{"formula": "SnSSe", "sg": "P2/m", "case": "sheet, 1 layer", "xc": "PBE+D3(BJ)", "cleavage energy [J/m2]": 0.34}
{"formula": "cassiterite (SnO2)", "case": "(100) face, 7.2 Å thin film", "xc": "HSE06@PBE", "calculated direct band gap [eV]": 3.153, "experimental value": "bulk SnO2 (rutile, P42/mnm): band gap = 3.8 eV (powder, UV-vis-NIR diffuse reflectance)"}
{"formula": "GeC3Si6", "sg": "Cm", "xc": "SevenNet-0 (machine-learned potential)", "formation energy per atom [eV/atom]": 0.30}
{"formula": "MgO", "case": "(001) face, 4.3 Å thin film", "xc": "PBE+D4", "IP [eV]": 5.23, "experimental value": "MgO (Fm-3m): ionisation energy = 6.7 eV (MIES)"}
{"formula": "CoCuAl3", "sg": "P3m1", "case": "(11-20) face, 8.1 Å thin film", "xc": "DFT (PBEsol)", "surface energy γ [J/m2]": 1.78}
{"formula": "MnFePdNi2Pt3", "sg": "Amm2", "xc": "DFT (PBE)", "magnetic moment [μ_B/atom]": 1.20}
{"formula": "ordered AlP0.75As0.25", "sg": "Cm", "xc": "DFT (PBE)", "remark": "doubtful", "electron effective mass m* [m_0]": 0.32}
{"formula": "rutile VO2", "sg": "P42/mnm", "case": "(001) face, 4.1 Å thin film", "xc": "DFT-LDA", "surface energy γ [J/m2]": 1.91}
{"formula": "ordered Ge0.5Si0.5O2", "sg": "Cmmm", "case": "(010) face, 6.1 Å thin film", "xc": "HSE06@PBE", "calculated direct band gap [eV]": 4.397}
{"formula": "Hf3S4Se2", "case": "Br on the S site (site 1 of 2) in a sheet, 25% Br doping", "xc": "DFT (PBE)", "remark": "doubtful", "E_vac − E_F [eV]": 4.41}
{"formula": "K2Pb2Si2O7", "sg": "P-3", "xc": "r2SCAN meta-GGA", "remark": "doubtful", "direction-averaged hole mass m_h (harmonic mean) [m_0]": 2.598}
{"formula": "ordered Hf0.5Zr0.5GeO4", "sg": "P422", "xc": "vdW-DF-cx", "remark": "doubtful", "direction-averaged hole mass m_h (harmonic mean) [m_0]": 2.059}
{"formula": "VMoN2", "sg": "P-6m2", "case": "(11-20) face, 4.2 Å thin film", "xc": "r2SCAN meta-GGA", "mean density of states in a window of roughly ±0.2 eV centred on E_F [states/eV per atom]": 0.586}
{"formula": "ordered In0.5Al0.5N", "sg": "P3m1", "case": "(11-20) face, 9.9 Å thin film", "xc": "DFT (PBEsol)", "electron affinity χ [eV]": 4.33}
{"formula": "TiGeSi", "sg": "C2/c", "xc": "DFT (PBEsol)", "lattice parameter a [angstrom]": 4.877, "b-axis lattice constant [angstrom]": 8.368, "unit-cell parameter c [angstrom]": 4.952, "density [g/cc]": 5.604, "average nearest-neighbor distance ⟨d_NN⟩ [angstrom]": 2.565, "conventional unit-cell parameter β [°]": 119.4}
{"formula": "CaGa2As2", "sg": "R-3m", "case": "(11-20) surface, 4.0 Å film", "xc": "r2SCAN meta-GGA", "remark": "doubtful: it includes the strain energy of another functional's geometry", "surface energy γ [J/m2]": 0.65}
{"formula": "ordered Ba0.5Sr0.5TiO3", "sg": "P4mm", "case": "neutral missing Ti atom (5-fold site), periodic cell with 30 atoms", "xc": "DFT (PBE)", "average outward movement of the atoms coordinating the defect site [angstrom]": 0.161, "greatest distance moved by any host atom [angstrom]": 0.244}
{"formula": "ordered AlSe0.5S0.5", "sg": "R3m", "case": "ultrathin sheet, 2L", "xc": "HSE06+D3(BJ)", "calculated bandgap energy [eV]": 2.48}
{"formula": "SnGeSeTe", "sg": "R3m", "case": "(11-20) surface, 4.2 Å film", "xc": "DFT-LDA", "electron affinity χ [eV]": 4.02}
{"formula": "AuLiGa", "sg": "F-43m", "case": "Cu on the Li site, 25% Cu doping", "xc": "DFT (PBEsol)", "lattice parameter a [angstrom]": 5.984, "doped-site bond distance d_avg, averaged over the 4 nearest neighbours [angstrom]": 2.574, "volume change per atom [%]": -1.274}
{"formula": "Ti4N4SO", "sg": "Cm", "xc": "HSE06+D3(BJ)", "calculated largest eigenvalue gap in the neighborhood of the Fermi level [eV]": 2.757, "calculated E_LUMO − E_HOMO [eV]": 2.757}
{"formula": "Cd2ZnS2Se", "sg": "I-4m2", "case": "(100) face, 8.1 Å thin film", "xc": "PBE+D3", "calculated bandgap energy [eV]": 1.57}
{"formula": "Pb3S2Se", "sg": "I4/mmm", "case": "(110) face, 6.0 Å thin film", "xc": "DFT (PBEsol)", "average nearest-neighbor distance ⟨d_NN⟩ [angstrom]": 2.698, "film thickness (nucleus to nucleus) [angstrom]": 2.801, "shortest interatomic distance [angstrom]": 2.653}
{"formula": "InI", "sg": "Cmcm", "case": "ultrathin sheet, 2L", "xc": "rev-vdW-DF2", "IP [eV]": 4.96}
{"formula": "MgZn5O6", "sg": "P31m", "xc": "SevenNet-l3i5 (machine-learned potential)", "incompressibility [GPa]": 127}
{"formula": "In6Te4SeS", "sg": "Cm", "xc": "PBE+D3(BJ)", "direction-averaged hole mass m_h (harmonic mean) [m_0]": 0.253, "ΔE_mix vs. Cm In6Se5S and Cm In6Te5S [meV atom⁻¹]": 6.092}
{"formula": "Cd2Sn3O8", "sg": "C2/m", "case": "(110) face, 10.9 Å thin film", "xc": "SCAN", "electron affinity χ [eV]": 5.56}
{"formula": "PtPdSi", "sg": "C2/m", "case": "(010) face, 5.9 Å thin film", "xc": "DFT (PBEsol)", "surface energy γ [J/m2]": 1.56}
{"formula": "W6Mo", "sg": "R-3", "xc": "EAM (force field)", "V/N [Å³ per atom]": 15.9}
{"formula": "ordered WS0.5Se1.5", "sg": "P3m1", "case": "neutral O interstitial, periodic cell with 24 atoms", "xc": "PBE+D3(BJ)", "greatest distance moved by any host atom [angstrom]": 0.104}
{"formula": "PtPb4", "sg": "P4/nbm", "case": "(101) face, 6.7 Å thin film", "xc": "DFT (PBE)", "remark": "doubtful: it includes the strain energy of another functional's geometry", "surface energy γ [J/m2]": 0.37}
{"formula": "VSnS3Se", "sg": "P21/m", "case": "ultrathin sheet, 1-layer slab", "xc": "DFT-LDA", "magnetic moment [μ_B/atom]": 0.07}